Calculated properties

formula & symmetry & method & volume [Å³/atom] & experiment \\
\hline
SnLa$_2$ & P6$_3$/mmc, #194 & r²SCAN & 32 & - \\
Ag2As2S3Te2Se & Cm & PET-OMat-S (machine-learned potential) & 26 & - \\
B2 AgMg & Pm$\bar{3}$m, #221 & EAM (force field) & 20 & volume = 16.85 Å³/atom (diffraction) \\
Ni$_2$PdPtSi$_3$Ge & Pm, #6 & MACE-MPA-0 (machine-learned potential) & 14 & - \\